Calculations on TaAgAl (Cmme) with r2SCAN yield a shear modulus of 46 GPa and a Young's modulus of 124 GPa.

Calculations on MnCo<sub>5</sub>Ga<sub>6</sub> (Immm) with r2SCAN yield a shear modulus of 69 GPa and a Young's modulus of 182 GPa.

With r2SCAN, we obtain for NpB2 (P6/mmm) a shear modulus of 167 GPa and a Young's modulus of 372 GPa.

Calculations on Sr3B2N4 (P212121) with r2SCAN yield a shear modulus of 32 GPa and a Young's modulus of 83 GPa.

With r²SCAN+rVV10, we obtain for K<sub>2</sub>VSbSe<sub>2</sub>S<sub>3</sub> (P2<sub>1</sub>/m) a shear modulus of 7 GPa and a Young's modulus of 19 GPa.

With r2SCAN, we obtain for BaAgP (P6<sub>3</sub>/mmc) a shear modulus of 36 GPa and a Young's modulus of 88 GPa.

With r2SCAN, we obtain for Pd<sub>5</sub>IrTe<sub>4</sub> (C2) a shear modulus of 34 GPa and a Young's modulus of 92 GPa.

With r²SCAN+rVV10, we obtain for MgCdS<sub>2</sub> (P4/mmm) a shear modulus of 47 GPa and a Young's modulus of 119 GPa.

Calculations on SrTi2N3 (Immm) with PBEsol yield a shear modulus of 107 GPa and a Young's modulus of 267 GPa.

Calculations on Ga<sub>2</sub>GeO<sub>5</sub> (P6/m) with r2SCAN yield a shear modulus of 29 GPa and a Young's modulus of 75 GPa.

Calculations on NaBTeO<sub>5</sub> (Pna2<sub>1</sub>) with r2SCAN yield a shear modulus of 87 GPa and a Young's modulus of 208 GPa.

With r2SCAN, we obtain for W<sub>2</sub>Au<sub>2</sub>C (R-3m) a shear modulus of 87 GPa and a Young's modulus of 231 GPa.

Calculations on LaIrC<sub>2</sub> (P4<sub>1</sub>) with r2SCAN yield a shear modulus of 64 GPa and a Young's modulus of 171 GPa.

With r²SCAN+rVV10, we obtain for In<sub>5</sub>Te (P-3m1) a shear modulus of 15 GPa and a Young's modulus of 41 GPa.

With r2SCAN, we obtain for NiIr<sub>3</sub>Zn<sub>4</sub> (Im-3m) a shear modulus of 90 GPa and a Young's modulus of 236 GPa.

Calculations on Sc2Mg3Si3 (P63/mcm) with r2SCAN yield a shear modulus of 49 GPa and a Young's modulus of 120 GPa.

Calculations on Ca<sub>3</sub>ZnO (Pm-3m) with PBEsol yield a shear modulus of 30 GPa and a Young's modulus of 75 GPa.

Calculations on CaSmSi<sub>2</sub> (Pmmn) with r2SCAN yield a shear modulus of 53 GPa and a Young's modulus of 127 GPa.

Calculations on Bi4AuTe3 (R-3m) with r²SCAN+rVV10 yield a shear modulus of 17 GPa and a Young's modulus of 44 GPa.

With r2SCAN, we obtain for La<sub>2</sub>AgAlB<sub>9</sub> (I4/mmm) a shear modulus of 100 GPa and a Young's modulus of 242 GPa.

Calculations on Cu5V12O30 (P-1) with r²SCAN+U yield a shear modulus of 42 GPa and a Young's modulus of 110 GPa.

With r2SCAN, we obtain for Ir<sub>2</sub>ZnTe (P4/nmm) a shear modulus of 33 GPa and a Young's modulus of 78 GPa.

Calculations on W<sub>2</sub>ReAl<sub>2</sub> (Cmmm) with r2SCAN yield a shear modulus of 128 GPa and a Young's modulus of 325 GPa.

With r²SCAN+rVV10, we obtain for GaAlSbAs (R3m) a shear modulus of 37 GPa and a Young's modulus of 93 GPa.

With r²SCAN+rVV10, we obtain for Zn2GeO4 (R-3) a shear modulus of 28 GPa and a Young's modulus of 78 GPa.

With r2SCAN, we obtain for PrRuGe (P4/nmm) a shear modulus of 43 GPa and a Young's modulus of 111 GPa.

Calculations on Rh<sub>2</sub>SnTe (P2<sub>1</sub>/m) with r²SCAN+rVV10 yield a shear modulus of 53 GPa and a Young's modulus of 142 GPa.

Calculations on CsCl-type NiBe with r2SCAN yield a shear modulus of 69 GPa and a Young's modulus of 187 GPa. As measured, it has a Young's modulus of 186 GPa.

With r²SCAN+rVV10, we obtain for CsIr4Ga3 (P4/mmm) a shear modulus of 18 GPa and a Young's modulus of 47 GPa.

Calculations on SnTaO<sub>4</sub> (C2/c) with r2SCAN yield a shear modulus of 75 GPa and a Young's modulus of 191 GPa.

Calculations on TaTe<sub>2</sub> (C2/m) with r²SCAN+D4 yield a shear modulus of 24 GPa and a Young's modulus of 60 GPa.

With r2SCAN, we obtain for RbBaSbO<sub>4</sub> (P2<sub>1</sub>2<sub>1</sub>2<sub>1</sub>) a shear modulus of 24 GPa and a Young's modulus of 62 GPa.